| crystal | space group | system | functional | cell volume per atom [Å³ per atom] | measured |
|---|---|---|---|---|---|
| ordered Cs0.75Rb1.25Se | Pm | - | PET-OMAD-S (machine-learned potential) | 40 | - |
| BaRa3F8 | Pm-3m | - | DFT (PBEsol) | 21 | - |
| ZrTiPt2Cu2In2 | P-4m2 | - | r2SCAN meta-GGA | 17 | - |
| LaAuSb | P3m1 | - | r2SCAN meta-GGA | 27 | LaAuSb (P63/mmc): volume = 26.13 Å³/atom (295 K, diffraction) |
| Ag2PbCdCl6 | R3 | - | r2SCAN meta-GGA | 26 | - |
| ZnIn2GeO6 | R-3 | - | r2SCAN meta-GGA | 11 | - |
| ZrNbRu2 | P4/mmm | - | SCAN+rVV10 | 16 | - |
| Ag6S2Se | I4/mmm | - | OFR2 | 20 | - |
| Al3B3As4Sb2 | P3m1 | - | r2SCAN meta-GGA | 20 | - |
| Lu6TeO12 | R-3 | - | HSEsol | 13 | - |
| ZrSnSSe3 | Cm | - | optB88-vdW | 26 | - |
| PbHgTe2 | Pmn21 | at 1 GPa | DFT (PBEsol) | 30 | - |